DFT results

We ran DFT (r2SCAN) on Co4 P3 Si1 in Pm (remark: the magnetic order is undecided) and found that its net magnetization is 0.0 μ_B/atom. We ran DFT (r2SCAN) on CrB-type calcium monosilicide (spin-orbit: if heavy) and found that its phonon-limited resistivity at 300 K along the most conductive direction (r2SCAN, with any spin-orbit correction) is 23.79 uOhm cm, its ratio of worst-direction to best-direction resistivity in r2SCAN, after any SOC correction is 2.89, its phonon contribution to the resistivity at 77 K from Ziman's formula with the r2SCAN functional and any spin-orbit coupling (SOC) correction is 3.76 uOhm cm, its r2SCAN phonon-limited temperature coefficient of resistivity α at 300 K with any correction for spin-orbit coupling is 0.392 % per K, its Drude relaxation time at 300 K (r2SCAN, with any spin-orbit correction) is 18.1 fs and its plasma frequency ω_p (r²SCAN, with any spin-orbit correction) is 2.70 eV. When Ag1 Ge3 Y2 in P-6m2 is calculated with DFT (r2SCAN), the rigidity modulus is 33 GPa and the elastic modulus is 86 GPa. We ran DFT (r2SCAN) on Be1 O3 Si1 in Aem2 and found that its atomic volume is 10 A^3/atom. When the (01-1) surface of Ba6Sr3CaGe4N12 in P1 is calculated with DFT (r2SCAN), the E_surf is 0.7 J/m2. When B1 Be2 Cu1 S4 in I-42m (temperature: 300) is calculated with Boltzmann equation in PET-MAD, on a structure that the potential relaxed and DFT didn't, the relative coherence contribution to the lattice thermal conductivity at 300 K (BTE, machine-learned potential) is 1.13 %, the fraction of the scattering of heat-carrying phonons arising from four-phonon (4ph) processes at 300 K in a Boltzmann transport calculation with a machine learning interatomic potential (MLIP) is 9.3 %, the Λ_50 at 300 K (phonon BTE, MLIP) is 170.5 nm, the 300 K lattice thermal conductivity (LTC) along a from the Peierls–Boltzmann equation using a machine-learned potential is 18.24 W/(m·K), the κ_L along b at 300 K (BTE, MLIP) is 18.24 W/(m·K) and the κ_L,c(300 K) from MLIP + phonon BTE is 18.41 W/(m·K). As measured, As2Te3 (monoclinic, C2/m) has a density of 6.25 g/cm³. When beta-As2Te3 in R-3m is calculated with rev-vdW-DF2, the theoretical density is 6.26 g cm⁻³ and the signed distance to the hull of all other phases (positive above) is 6 meV/atom. When PbHfV2O8 in P-1 is calculated with DFT (r2SCAN), the theoretical density is 6.92 g cm⁻³, the signed distance to the hull of all other phases (positive above) is 45 meV/atom and the cohesive energy per atom is 6.09 eV/atom. When In10 Rb3 Sb7 in Cc is calculated with hybrid DFT (HSE06), the theoretical E_g is 0.4 eV. We ran Boltzmann equation in r²SCAN+rVV10 on calcium iodide (CaI2) in P-3m1 (temperature: 300) and found that its average κ_L at 300 K (BTE, r2SCAN) is 2.25 W/(m·K), its minimum principal component of κ_ph(300 K) from the BTE at the r²SCAN level is 0.71 W/(m·K), its κ_L,max/κ_L,min (r2SCAN+vdW, 300 K) is 4.2, its average frequency-normalised phonon broadening at 300 K from r2SCAN including dispersion interactions is 1.8 % and its off-diagonal share of the lattice thermal conductivity at 300 K from r2SCAN Boltzmann transport is 2.00 %. When Lu3 Na1 O12 Rb4 Ta2 in P2_12_12 (gap: HSE06, wavelength: 589, thickness: 500) is calculated with r²SCAN with independent particles and HSE06's gap, where absorption reaches 1 per μm, the E(α = 1 μm⁻¹) is 5.47 eV. We ran DFT (r2SCAN) on the (3-1-21) surface of Pd4ZnAl3 in R3 and found that its E_surf is 1.5 J/m2. We ran DFT (PBEsol) on K1 S1 Tl1(101) surface in Pnma and found that its E_surf is 0.2 J/m2. We ran Boltzmann equation in r²SCAN on germanium disulfide (GeS2) in I-42d and found that its off-diagonal share of the lattice thermal conductivity at 300 K from r2SCAN Boltzmann transport is 1.02 %, its κ_ph anisotropy ratio (max/min, 300 K, r2SCAN-BTE) is 1.36, its minimum principal component of κ_ph(300 K) from the BTE at the r²SCAN level is 6.57 W/(m·K), its r2SCAN Boltzmann-equation mean phonon linewidth relative to frequency at 300 K is 0.63 % and its avg. lattice thermal conductivity (LTC) at 300 K with the r2SCAN meta-GGA is 7.4 W/(m·K). We ran DFT (r2SCAN) on In1 Ir2 Pt4 Sn1 in P4/mmm and found that its theoretical density is 18.23 g cm⁻³, its signed distance to the hull of all other phases (positive above) is 147 meV/atom, its cohesive energy per atom is 5.55 eV/atom and its density of states at the Fermi level is 0.64 per eV per atom. When MoO3 (Pnma) is measured, the volume is 12.69 Å³/atom (diffraction). We ran hybrid DFT (HSE06) on MoO3 in P21/c and found that its atomic volume is 13 A^3/atom. When Ir2 Ni1 Sn3 in P-6m2 is calculated with DFT (r2SCAN), the theoretical E_g is 0.0 eV. When Al1 Cr2 Si3 in P4mm is calculated with DFT (r2SCAN), the theoretical density is 4.92 g cm⁻³, the signed distance to the hull of all other phases (positive above) is 43 meV/atom, the cohesive energy per atom is 4.31 eV/atom and the density of states at the Fermi level is 0.28 per eV per atom. We ran DFT (r2SCAN) on Mn3SbTe2 in Cm (wavelength: 633, thickness: 10) and found that its minimum plasma energy over polarizations is 0.14 eV, its principal plasma energy ratio ħω_p,mid/ħω_p,max is 0.54, its R(633 nm) is 28 %, its LSPR quality factor −ε′/ε″ (λ = 633 nm) is 0.00, its L* colour parameter is 60 and its a* (CIE 1976 L*a*b*) is 2. We ran DFT (r2SCAN) on scandium monoselenide (ScSe) in P6_3/mmc and found that its ρ_ph(300 K) along the best-conducting direction (r2SCAN) is 54.09 uOhm cm, its resistivity ratio of the least conductive to the most conductive direction at the r2SCAN level is 2.39, its phonon-limited electrical resistivity at 77 K from the Ziman formula is 9.57 uOhm cm, its phonon-limited (1/ρ)(dρ/dT) at T = 300 K from r2SCAN is 0.367 % per K, its r2SCAN Drude scattering time τ at 300 K is 11.5 fs and its r2SCAN plasma frequency is 2.51 eV. We ran r²SCAN+rVV10 on K1 La3 Se4 in R-3m and found that its theoretical density is 5.36 g cm⁻³, its signed distance to the hull of all other phases (positive above) is 12 meV/atom, its cohesive energy per atom is 5.21 eV/atom and its density of states at the Fermi level is 0.39 per eV per atom. When LiBiS2 in Fd-3m is calculated with DFT (r2SCAN), the static dielectric constant is 133. When N6 Ta5 in P6_3/mcm is calculated with DFT (r2SCAN), the principal plasma energy ratio ħω_p,mid/ħω_p,max is 0.79, the flat-surface absorptance averaged over the solar spectrum is 53 %, the visible light transmission (VLT) at 200 nm film thickness is 0.00 %, the LSPR quality factor −ε′/ε″ (λ = 555 nm) is 0.00, the R(555 nm) is 46 % and the reflectance difference between polarizations at 555 nm is 14 points. When Cu11 Pd2 Zn7(113) surface in P4/mmm is calculated with DFT (r2SCAN), the E_surf is 1.5 J/m2.